First-principles data

DFT (LDA) run on trigonal La2O2Se (space group P-3m1, no. 164), at 2 gigapascals finished: mean atomic volume = 19.3 Å³ per atom [experimental value: La2O2Se (P-3m1) at ambient pressure: volume 20.44 Å³/atom (diffraction)]
r2SCAN+D3(BJ)-ATM run on rhombohedral Cs2Rb2BeAsP (space group R3m, no. 160), (0001) in-plane biaxial strain of +1.5% finished: theoretical direct band gap = 1.350 eV
PET-OMat-S (machine-learned potential) run on trigonal Ni2CuIn3 (space group P-3m1, no. 164) finished: elastic stiffness constant C44 = 26.50 GPa, Poisson's ratio (Voigt–Reuss–Hill average) = 0.373, speed of sound (longitudinal, polycrystalline) = 3.920 km s⁻¹, S-wave velocity of the polycrystalline material = 1.765 km s⁻¹, θ_D from elastic constants = 235.2 K
rVV10 run on CoAsS4 (space group C2/m) finished: mean atomic volume = 18.6 Å³ per atom
DFT-r2SCAN run on rock-salt ZnO, +1.5% strain along [001], no Poisson relaxation finished: avg. NN distance r_NN = 2.139 Å, d_min(O–first shell) = 2.139 Å, longest center-to-vertex distance in the O coordination polyhedron = 2.171 Å
DFT-r2SCAN run on tetragonal In5Ga2Sb7 (space group I-4m2, no. 119) finished: lowest Γ-point phonon frequency excluding acoustic modes (imaginary reported as negative) = 29.47 1/cm
DFT-PBEsol run on tetragonal ZnTlAlS4 (space group I-4, no. 82) finished: elastic stiffness constant C33 = 55.98 GPa, elastic stiffness constant C44 = 25.56 GPa, Poisson's ratio (Voigt–Reuss–Hill average) = 0.271, speed of sound (longitudinal, polycrystalline) = 3.874 km s⁻¹, S-wave velocity of the polycrystalline material = 2.170 km s⁻¹, θ_D from elastic constants = 256.1 K
DFT-PBEsol run on MnCo2Pd (space group P4mm), at 3 GPa finished: mean atomic volume = 12.1 Å³ per atom
DFT-r2SCAN run on orthorhombic Si4GeSn3 (space group Pmm2, no. 25), (010) in-plane biaxial strain of +0.8% finished: average DOS within approximately ±0.2 eV of the Fermi level = 0.019 states/eV per atom, total energy per atom referenced to zero strain = 1.552 meV per atom, mean in-plane normal stress in the tension-positive convention = 1.191 GPa
BEEF-vdW run on LuCuSn (space group P63/mmc) finished: ΔH_f = -0.44 eV/atom
DFT-HSE06 run on orthorhombic SiC (space group Imm2, no. 44), under biaxial strain of +2.25% in the (010) plane, other dimensions fixed finished: theoretical direct band gap = 2.568 eV [experimental value: unstrained SiC (3C, F-43m): smallest direct gap 6.0 eV (298 K)]
LAK run on cubic Ge5Sb3 (space group Pm-3m, no. 221) finished: mean atomic volume = 24.5 Å³ per atom